Task: estimate the PBEsol result for Sc4BN5 (C2/m, no. 12) (remark: doubtful: the gap is so narrow that the bands may be crossed or inverted).
Answer: theoretical minimum direct energy gap 0.898 eV

Task: estimate the PET-OMat-S (machine-learned potential) result for Sn2CSiO8 (C2, no. 5) (+1% biaxial strain in the (100) plane).
Answer: E_strained − E_unstrained 0.367 meV per atom and average in-plane normal stress (+ tensile, − compressive) 0.428 GPa

Q: What does PBE+D3(BJ) give for CdHgAsF (P-6m2, no. 187)?
A: The volumetric mass density is 7.258 g/cc, the average distance from each atom to its closest neighbor is 2.573 Å, the cell parameter a is 4.457 Å, the c lattice constant is 5.411 Å and the mean distance between the fluorine site and the 3 closest atoms is 2.573 Å.

Q: What does LAK give for Pb2FeNbO6 (P4/mmm) (remark: not the ground state)?
A: The N(E) within ~0.2 eV of EF is 0.050 states/eV per atom, the spin polarization ratio near the Fermi energy is -32.25 % and the maximum site-projected spin moment is 4.187 Bohr magnetons.
Measurements on PbFe0.5Nb0.5O3 (alloy, rhombohedral perovskite, R3) find an ordered moment of 2.55 μB (polycrystal, for Fe, 4.2 K, neutron diffraction).

Q: What does MS2 give for ordered PbSe0.5Te0.5 (R-3m, no. 166) (remark: doubtful: it includes the strain energy of another functional's geometry)?
A: The formation energy from the elements is -0.44 eV per atom.

Q: What does PET-OMat-S (machine-learned potential) give for Ca2TiMoO6 (P4/mmm) (remark: without LO-TO splitting)?
A: The highest optical phonon frequency at Γ is 701 1/cm.

Q: What does PBEsol give for Na2LaNdO4 (I-4m2) (+1% uniaxial strain along [110]) (remark: doubtful: the cell may not be fully relaxed)?
A: The σ (uniaxial, tension positive) is 1.110 GPa.

Task: estimate the PBEsol result for the zirconium tungsten oxide ZrWO5 (Pm, no. 6) (-4.5% biaxial strain in the (100) plane).
Answer: theoretical Eg 2.09 eV

Q: What does PET-OMat-S (machine-learned potential) give for ScBiFe2O6 (R3)?
A: The elastic stiffness coefficient c44 is 57.87 GPa, the Hill-averaged Poisson ratio is 0.300, the vL (polycrystal) is 5.920 km s⁻¹, the speed of sound (shear waves, polycrystal) is 3.166 km s⁻¹ and the Debye temperature ΘD from the average sound velocity is 458.6 K.

Q: What does PBEsol+D3 give for NaBeSb (P63/mmc) (-2.4% biaxial strain in the (0001) plane)?
A: The lowest optical phonon frequency at Γ (imaginary shown as negative) is 52.84 1/cm.

Q: What does PBEsol give for intermetallic NbV (Pm-3m, no. 221)?
A: The B0 is 185 GPa.
When NbV (alloy, Im-3m) is measured, the bulk modulus is 153.8 GPa (from elastic constants measured by in-situ neutron diffraction).

Q: What does PBE give for EuSnN2 (P3m1) (-0.8% biaxial strain in the (0001) plane)?
A: The strain perpendicular to the (0001) plane is 1.011 %.

Q: What does r²SCAN give for intermetallic TiTaMo4 (P2/m, no. 10) (+1.5% biaxial strain in the (001) plane, other dimensions held)?
A: The average distance from each atom to its closest neighbor is 2.724 Å, the minimum distance from Ti to its nearest neighbors is 2.742 Å and the maximum distance from Ti to its first-shell neighbors is 3.185 Å.

Q: What does r²SCAN give for a sheet of Sb4Se3Te3 (+4.5% biaxial strain in its plane)?
A: The E_strained − E_unstrained is 21.78 meV per atom and the mean in-plane 2D stress (positive = tensile) is 2.163 N/m.

Task: estimate the PBE result for PtNiGe2 (P21/m) (+0.5% biaxial strain in the (001) plane).
Answer: mean atomic volume 15.4 Å3/atom

Q: What does PBE+D3(BJ) give for VSSe (P3m1) (-2% biaxial strain in the (0001) plane)?
A: The cell parameter a is 3.147 Å, the c lattice constant is 24.20 Å, the volumetric mass density is 5.181 g/cc, the average distance from each atom to its closest neighbor is 2.381 Å, the minimum distance from S to its nearest neighbors is 2.313 Å and the maximum distance from S to its first-shell neighbors is 2.342 Å.

Task: estimate the revPBE result for WAsI (P-6m2, no. 187) (at 3 GPa).
Answer: theoretical Eg 0.00 eV

Q: What does PBEsol give for mercuric sulfide (P63mc, no. 186) (remark: doubtful)?
A: The formation energy from the elements is -0.22 eV per atom.
As measured, HgS (P3121) has a formation enthalpy of -58.16 kJ/mol (298 K, red form).

Task: estimate the PBE result for Sc2Ga2SiO8 (C2/m, no. 12) (remark: doubtful: it includes the strain energy of another functional's geometry).
Answer: formation energy from the elements -2.57 eV per atom

Task: estimate the MACE-MPA-0 (machine-learned potential) result for Al3NSb2 (P3m1, no. 156) (-2.4% biaxial strain in the (0001) plane) (remark: doubtful: it relaxed to a cell whose proportions differ from the given one's by over 8%).
Answer: E_strained − E_unstrained 0.734 meV per atom and average in-plane normal stress (+ tensile, − compressive) 0.013 GPa

Q: What does PBE give for AlBP2 (P3m1, no. 156)?
A: The me* is 0.43 m_e.

Q: What does LDA+U give for LFP (R-3, no. 148) (+3% biaxial strain in the (0001) plane) (remark: not the ground state)?
A: The maximum site-projected spin moment is 3.726 Bohr magnetons.
In the lab, unstrained LiFePO4 (olivine, Pnma) shows an ordered moment of 3.93 μB (single crystal, for Fe, 10 K, single-crystal neutron diffraction).

Task: estimate the MACE-MPA-0+D3(BJ) (machine-learned potential) result for La4N2S3 (Pnnm, no. 58) (remark: doubtful: it relaxed to a cell whose proportions differ from the given one's by over 8%).
Answer: lowest optical phonon frequency at Γ (imaginary shown as negative) 33.71 1/cm

Q: What does LDA give for silicon diselenide (Ibam, no. 72) (remark: doubtful: it relaxed to a cell whose proportions differ from the given one's by over 8%)?
A: The theoretical minimum direct energy gap is 1.435 eV.

Task: estimate the PBE result for Au2CuAl (P-6m2) (at 4 GPa).
Answer: mean atomic volume 15.6 Å3/atom

Q: What does PBEsol give for the rubidium titanium selenide Rb4TiSe4 (P-43m, no. 215)?
A: The formation energy from the elements is -1.16 eV per atom.

Task: estimate the optB86b-vdW result for GeGa2Te4 (R-3m).
Answer: theoretical Eg 0.00 eV

Q: What does GFN1-xTB (tight binding) give for Al3P2As (I-4m2, no. 119)?
A: The lowest optical phonon frequency at Γ (imaginary shown as negative) is 81.99 1/cm.

Task: estimate the PBE result for a two-dimensional structure of copper iodide.
Answer: CBM depth below vacuum 2.73 eV

Q: What does PBEsol give for the hafnium molybdenum nitride HfMo2N3 (C2/m, no. 12) (+1.6% biaxial strain in the (010) plane)?
A: The N(E) within ~0.4 eV of EF is 0.362 states/eV per atom, the E_strained − E_unstrained is 11.20 meV per atom and the average in-plane normal stress (+ tensile, − compressive) is 10.48 GPa.

Q: What does SCAN give for a two-dimensional structure of HfSSe (+0.8% uniaxial strain along a shortest lattice vector)?
A: The CBM depth below vacuum is 5.03 eV.

Q: What does revPBE give for the manganese tungsten carbide MnWC2 (Amm2, no. 38)?
A: The N(E) within ~0.2 eV of EF is 0.441 states/eV per atom and the Fermi-surface average of vF is 3.887 10⁵ m/s.